Simulation summary

With PBE+D3(BJ), we obtain for a sheet of GaTe (-0.75% biaxial strain in its plane) a computed minimum vertical band gap of 1.992 eV.
With LDA, we obtain for ordered InP0.5Sb0.5 (space group R-3m, No. 166) a density of states at the Fermi level of 0.501 states/eV per atom, a polycrystalline shear modulus in the Voigt-Reuss-Hill approximation of 26.39 GPa, a Young's modulus E in the Hill approximation of 70.38 GPa, a c11 of 105.2 GPa, a c12 of 52.66 GPa and a c13 of 53.28 GPa.
Calculations on a nanosheet of InSbSeTe2 (with the lattice vectors of BiSbSeTe2) with HSEsol (remark: doubtful) yield a CBM depth below vacuum of 4.9 eV.
With PET-OMAD-S (machine-learned potential), we obtain for ordered TaSi0.5Ge0.5 (space group Pmm2, No. 25) (+1.5% axial strain in the [010] direction) (remark: without LO-TO splitting) a highest Γ-point phonon frequency of 382 cm^-1.
With LDA, we obtain for Al2GaIn2N5 (space group Cm, No. 8) (remark: doubtful) a directionally averaged hole effective mass (harmonic mean) of 0.428 m0.
With PET-OMat-S (machine-learned potential), we obtain for CoFePd2 (space group P4/mmm, No. 123) a polycrystalline shear modulus in the Voigt-Reuss-Hill approximation of 77.50 GPa, a Young's modulus E in the Hill approximation of 198.9 GPa, a c11 of 212.4 GPa, a c12 of 131.1 GPa, a c13 of 117.2 GPa and a c33 of 220.1 GPa.
Calculations on O6WY2 (space group Cmce, No. 64) with r²SCAN (remark: doubtful) yield a directionally averaged hole effective mass (harmonic mean) of 1.556 m0.
With r2SCAN+D4, we obtain for Na9Ga4 (space group Cmcm) (+3% biaxial strain in the (001) plane, other dimensions held) (remark: doubtful) a density of states N(E) averaged over approximately E_F ± 0.4 eV of 0.361 states/eV per atom.
Calculations on AuCoIn3 (space group P3m1, No. 156) with LDA yield a calculated density of 10.67 g cm⁻³, a nearest-neighbor distance averaged over all atoms of 2.664 angstrom, a unit-cell edge length a of 4.448 angstrom, a lattice constant c of 5.452 angstrom and a mean radius of the first coordination shell around the indium site of 2.861 angstrom.
With HSE06@PBE, we obtain for As2HgO6 (space group P-31m, No. 162) (biaxially strained by +0.75% in the (0001) plane) a computed E_g of 2.3 eV.
With PBE+D3(BJ), we obtain for ZnCu3O4 (space group I4mm) a min. optical phonon freq. at Γ (imag. as negative) of 94.21 cm^-1.
With r²SCAN, we obtain for In2Ga4As5Sb (space group P3m1) (-2% uniaxial strain along [11-20]) a strain averaged over the two transverse directions of 0.472 %.
Calculations on B4Fe3Nd (space group Pm, No. 6) with PBE yield a density of states N(E) averaged over approximately E_F ± 0.2 eV of 0.869 states/eV per atom, a spin polarization near the Fermi level of 31.16 % and a largest on-site spin moment of 2.780 μ_B.
With GW (G0W0 from PBE), we obtain for AlAsGaSb (space group R3m, No. 160) a computed minimum vertical band gap of 0.958 eV.
With PBE+SOC, we obtain for GePb (space group I-4m2, No. 119) a density of states N(E) averaged over approximately E_F ± 0.2 eV of 0.534 states/eV per atom and an average Fermi velocity of 10.61 10⁵ m/s.
Calculations on ReSe3TeW (space group P3m1, No. 156) with rev-vdW-DF2 yield a density of states N(E) averaged over approximately E_F ± 0.2 eV of 0.555 states/eV per atom.
Calculations on N2SiZn (space group R3m, No. 160) (biaxially strained by +1.6% in the (0001) plane) with GW (G0W0 from PBE) yield a computed E_g of 1.6 eV.
With HSEsol, we obtain for In2N5Sc2Y (space group Immm, No. 71) (biaxially strained by +0.8% in the (001) plane) a computed E_g of 1.9 eV.
Calculations on zinc-blende AsGa (+1% axial strain in the [111] direction) with PBEsol (remark: without LO-TO splitting) yield a highest Γ-point phonon frequency of 262 cm^-1. When unstrained AsGa (F-43m) is measured, the highest zone-centre phonon is 268.2 cm⁻¹ (far-infrared ellipsometry).
With LDA, we obtain for C3GeSi3Sn (space group P3m1, No. 156) (at a pressure of 6 GPa) a density of states N(E) averaged over approximately E_F ± 0.2 eV of 0.172 states/eV per atom.
With B3LYP, we obtain for ordered Zr0.25Ti0.75O2 (space group Cmmm, No. 65) a computed minimum vertical band gap of 3.871 eV.
With GFN1-xTB (tight binding), we obtain for ordered Ge0.875Sn0.125 (space group Cm, No. 8) a compression modulus of 68 GPa.
Calculations on ilmenite-type GeMnO3 (space group R-3, No. 148) with PBEsol (remark: not the ground state) yield a calculated density of 5.587 g cm⁻³, a nearest-neighbor distance averaged over all atoms of 1.924 angstrom, a unit-cell edge length a of 5.038 angstrom, a lattice constant c of 14.24 angstrom and an average Ge-site bond length (6 nearest neighbors) of 1.920 angstrom. As measured, GeMnO3 (R-3) has a = 5.015, c = 14.324 Å (X-ray diffraction). As measured, GeMnO3 (orthopyroxene, Pbca) has a density of 4.777 g/cm³ (calculated from lattice constants, X-ray diffraction).
Calculations on SrAgSF (space group P4/nmm) with PBEsol yield a min. optical phonon freq. at Γ (imag. as negative) of 37.14 cm^-1.
With PBE+D3(BJ), we obtain for ordered InSe0.5S0.5 (space group P-6m2, No. 187) a c13 of 13.81 GPa, a c33 of 35.95 GPa and a c44 of 10.34 GPa.
Calculations on Ca3Ag3AsP2 (space group P-62c) with LDA (remark: doubtful: it includes the strain energy of another functional's geometry) yield a ΔH_f of -0.8 eV atom⁻¹.
With PBEsol, we obtain for BaGe (space group Cmcm, No. 63) (+2% axial strain in the [001] direction) a density of states at the Fermi level of 0.325 states/eV per atom, a strain-induced change in total energy of 1.817 meV atom⁻¹ and a σ (uniaxial, tension positive) of 1.059 GPa.
Calculations on HfO2 (space group P3121, No. 152) with PBE yield a volume per atom of 24 Å^3/atom. As measured, HfO2 (P21/c) has a volume of 11.53 Å³/atom (diffraction).
Calculations on PdPtZn2 (space group Pmmm, No. 47) with PET-OMAD-S (machine-learned potential) (remark: without LO-TO splitting) yield a highest Γ-point phonon frequency of 205 cm^-1.
Calculations on Al2BiLaO6 (space group P4/mmm, No. 123) (with the lattice vectors of LaYAl2O6) with LAK (remark: doubtful) yield a directionally averaged hole effective mass (harmonic mean) of 1.230 m0.
With PBE, we obtain for MoO9W2 (space group P4/mmm, No. 123) (at a pressure of 5 GPa) a dilatation ΔV/V of -2.105 %.
Calculations on ordered Ge0.25Si0.75 (space group P-4m2, No. 115) (+3.6% biaxial strain parallel to (100), zero out-of-plane strain) with PBE yield a strain-induced change in total energy of 32.62 meV atom⁻¹ and an average of the two in-plane principal stresses (tension taken as positive) of 6.318 GPa.